## rock salt TiC
HSE06+D3 results
c33: 623 GPa
c44: 212 GPa
c66: 212 GPa
lab value: C44 175 GPa (cubic, single crystal, 298 K)

## CeTe3 (Cmcm, no. 63)
r²SCAN+D4 results
remark: in its own antiferromagnetic order
magnetic moment: 0.0 μ_B/atom

## Ca3Fe2Si3O12 (Ia-3d)
hybrid DFT (HSE06) results
Fe spin moment: 4.10 Bohr magnetons

## anti-CdCl2-type Y2C
revPBE results
magnetic moment: 0.1 μ_B/atom

## MoF5 (C2/m, no. 12)
RPBE results
remark: it relaxed far from the starting structure
formation energy from the elements: -2.4 eV atom⁻¹
lab value: formation enthalpy -1387 kJ/mol (alkaline hydrolysis calorimetry)

## B20 ReSi
MS2 results
length of lattice vector a: 4.751 Å
lab value: a = 4.775 Å (FeSi type)

## tetragonal FeTe (P4/nmm, no. 129)
HSEsol results
computed smallest direct band-gap energy Eg,dir: 1.59 eV

## Bi4O3(BO3)2 (P21/c, no. 14)
PBE+D3 results
remark: of the electrons alone, at long wavelengths
real part of the refractive index: 2.35
birefringence Δn: 0.0451

## Y2Fe14B (P42/mnm, no. 136)
r²SCAN+D4 results
formation energy from the elements: -0.1 eV atom⁻¹

## LuNiSi3 (Cmmm, no. 65)
r²SCAN+D3 results
sound velocity, longitudinal: 6.24 km s⁻¹
shear sound velocity: 3.76 km s⁻¹
Debye temperature (ΘD): 496 K

## huebnerite MnWO4
HSEsol results
computed smallest direct band-gap energy Eg,dir: 3.41 eV

## K3CdB5O10 (P21/c)
RPBE results
remark: it relaxed far from the starting structure
mean atomic volume: 16 Å^3/atom
lab value: volume 13.75 Å³/atom (296 K, diffraction)